Simulation summary

compound & space group & system & experiment & functional & remark & result \\
\hline
CoNi₃Si₄ & Pmc2₁ & (110) facet, 8.5 Å thick film & - & PET-OMat-S (machine-learned potential) & - & γ_surf 1.91 J/m^2 \\
HfRu₂Ta & Fm3̄m & - & - & DFT (r2SCAN) & - & density of states within about 0.4 eV of the Fermi energy 0.888 states/eV per atom \\
Ni₃Sn & Pmmn & (001) facet, 13.5 Å thick film & - & DFT (r2SCAN) & - & work function φ 4.72 eV \\
BaTiSe3 & P3m1 & As substituting for Se (9-fold site), 16.7% As & - & DFT (LDA) & doubtful & total spin moment per cell 0.334 Bohr magnetons; highest spin moment of any atom 0.050 Bohr magnetons \\
AlTi₂Zn & P4/mmm & Al_Zn⁰ center, 32-atom cell, chemical potentials of the pure elements & - & r2SCAN+D3(BJ)-ATM & - & defect formation enthalpy ΔHf -0.38 eV \\
Sr5InGe2 & Fmmm & - & - & DFT (r2SCAN) & - & density of states within about 0.4 eV of the Fermi energy 0.713 states/eV per atom \\
Bi₂Fe & I4/mcm & - & - & DFT-PBEsol & - & net spin moment 0.77 Bohr magnetons per atom \\
As₂CuPdSr₂ & P6̄m2 & - & - & HSEsol & - & density of states within about 0.2 eV of the Fermi energy 0.170 states/eV per atom \\
Y3Cu2In3 & P31m & neutral Cu-on-In antisite, 24-atom cell, from the pure elements & - & OFR2 & doubtful: it includes the strain energy of another functional's geometry & defect formation enthalpy ΔHf 1.10 eV \\
Cs3AlGa2Bi3H3 & R3 & - & - & hybrid DFT (HSE06) & - & average volume per atom 30.3 Å3/atom \\
NaSO4 & P-1 & - & volume 12.66 Å³/atom (150 K, diffraction) & hybrid DFT (HSE06) & - & average volume per atom 13.2 Å3/atom \\
PdTi & - & (010)-oriented film, approximately 11 Å thick, indexed in the ordered unit cell, with Au on the outermost Pd sites & - & hybrid DFT (HSE06) & - & work function φ 4.64 eV \\
As₄La₅S & I4/mmm & (110) facet, 9.1 Å thick film & - & DFT-PBEsol & - & γ_surf 0.66 J/m^2 \\
Hf3S4Te2 & P3m1 & neutral Hf vacancy (site 1 of 3), 36-atom cell, from the pure elements & - & r2SCAN+D3(BJ) & doubtful: the cell, or its vacuum, may be too small for this result & defect formation enthalpy ΔHf 4.99 eV \\
CsMo3S3 & P63/m & - & - & DFT-PBEsol & - & E_f -0.90 eV/atom \\
Sc2Au4ZnGa & R-3m & (11-20) surface, 11.5 Å film & - & hybrid DFT (HSE06) & - & density of states within about 0.2 eV of the Fermi energy 0.409 states/eV per atom \\
Cd4ZnSTe4 & Imm2 & (100) surface, 4.4 Å film & - & vdW-DF3-opt1 & - & CBM depth below vacuum 3.87 eV \\
ordered Ba₀.₇₅Sr₀.₂₅ & P6̄m2 & La_Ba center (next to 12 Ba), on 1 of 27 sublattice sites & - & DFT-PBEsol & - & ΔE_sub 0.66 eV \\
PdTi₅ & P4/mmm & - & - & r2SCAN+rVV10 & - & E_f -0.18 eV/atom \\
La2Nb2O5S2 & I4/mmm & neutral S vacancy, 33-atom cell & - & optB88-vdW & - & density of states within about 0.4 eV of the Fermi energy 0.331 states/eV per atom \\
ScBiO4 & Cmmm & Y substituting for Sc, 1 in 4 & - & DD-r2SCANH & doubtful & calculated largest energy gap near the Fermi level 2.195 eV \\
NNbTi₃ & R3̄m & - & - & DFT (r2SCAN) & - & unit-cell edge length a 5.894 Å; cell parameter along the c axis 7.216 Å \\
Al₂Ni₃PdZr₂ & P3m1 & - & - & sX-LDA & - & density of states within about 0.4 eV of the Fermi energy 0.589 states/eV per atom \\
NbTi2C3 & P-3m1 & neutral C vacancy (next to 3 Nb and 3 Ti), 24-atom cell & - & hybrid DFT (HSE06) & - & density of states within about 0.4 eV of the Fermi energy 0.207 states/eV per atom \\